Task: estimate the DFT-PBEsol result for VAlO3 (space group R-3) (-1.5% biaxial strain parallel to (0001)).
Answer: net magnetic moment μ 0.4 μ_B/atom

Q: What does DFT-PBE give for cobalt monogermanide (space group Pm-3m)?
A: The net magnetic moment μ is 0.4 μ_B/atom.

Task: estimate the DFT (LDA) result for InScMn2O6 (space group P-3m1) (-1.2% biaxial strain parallel to (0001)).
Answer: net magnetic moment μ 0.7 μ_B/atom

Q: What does DFT-PBE give for ScMn5Sn2C2 (space group I4/mmm) (+0.75% biaxial strain in the (110) plane)?
A: The net magnetic moment μ is 1.5 μ_B/atom.

Q: What does DFT-PBEsol give for Li2Mn3GaO8 (space group R-3m) (at 16 GPa)?
A: The net magnetic moment μ is 0.6 μ_B/atom.

Task: estimate the DFT-PBE result for TaVP (space group Pnma).
Answer: net magnetic moment μ 0.0 μ_B/atom

Q: What does DFT-PBE give for La2RuAlO6 (space group I4/m) (+1.5% biaxial strain parallel to (001))?
A: The net magnetic moment μ is 0.1 μ_B/atom.

Task: estimate the vdW-DF-cx result for KNaCr2Se4 (space group C2/m) (spins alternating (001) planes).
Answer: net magnetic moment μ 0.0 μ_B/atom

Q: What does DFT-PBEsol give for KMnH3 (space group Pm-3m) (on the lattice of RbMnH3)?
A: The net magnetic moment μ is 0.0 μ_B/atom.

Q: What does RPBE give for L12 MnZn3 (FM state)?
A: The net magnetic moment μ is 0.7 μ_B/atom.

As measured, Ni (Fm-3m) has a saturation moment per atom of 0.6 μB (bulk).
Q: What does DFT-PBEsol give for Ni (space group I4/mmm)?
A: The net magnetic moment μ is 0.6 μ_B/atom.

Experiment gives Ni2MnGa (Fm-3m) a saturation moment per atom of 1.04 μB (L21, spontaneous magnetisation at 4.2 or 5 K).
Q: What does DFT (r2SCAN) give for Ni2MnGa (space group Fm-3m)?
A: The net magnetic moment μ is 1.2 μ_B/atom.

Q: What does hybrid DFT (HSE06) give for MnFeTiO5 (space group Cm)?
A: The net magnetic moment μ is 0.0 μ_B/atom.

Q: What does PBE+U give for BaSb2Co2O7 (space group C2)?
A: The net magnetic moment μ is 0.0 μ_B/atom.

Q: What does DFT-PBE give for hexagonal FeSe (space group P63/mmc)?
A: The net magnetic moment μ is 1.2 μ_B/atom.

Task: estimate the DFT-PBE result for Ca2FeSi3 (space group P6/mmm).
Answer: net magnetic moment μ 0.5 μ_B/atom

Task: estimate the BLYP result for CdNi2O4 (space group I41/amd).
Answer: net magnetic moment μ 0.3 μ_B/atom

Task: estimate the DFT (r2SCAN) result for Rb3VO3F2 (space group Fmm2).
Answer: net magnetic moment μ 0.0 μ_B/atom

Experimentally, Fe0.75Co0.25 (alloy, Im-3m) has a saturation moment per atom of 2.45 μB (magnetization).
Q: What does TPSS give for Fe3Co (space group Cmmm)?
A: The net magnetic moment μ is 2.2 μ_B/atom.

Task: estimate the DFT (r2SCAN) result for Rb3FeF5 (space group P4/mbm).
Answer: net magnetic moment μ 0.4 μ_B/atom

Q: What does HSE03 give for α′-NaV2O5 (remark: doubtful: a reported test of magnetic order or of stability may not show what is said of it)?
A: The net magnetic moment μ is 0.1 μ_B/atom.

Task: estimate the DFT (r2SCAN) result for Mn6SbCoO12 (space group P1).
Answer: net magnetic moment μ 1.3 μ_B/atom

Q: What does SCAN give for CoPt2RuSi4 (space group Pm)?
A: The net magnetic moment μ is 0.0 μ_B/atom.

Q: What does DFT-PBEsol give for MoFeIn (space group I4mm) (in the unit cell of MoFeAl)?
A: The net magnetic moment μ is 0.1 μ_B/atom.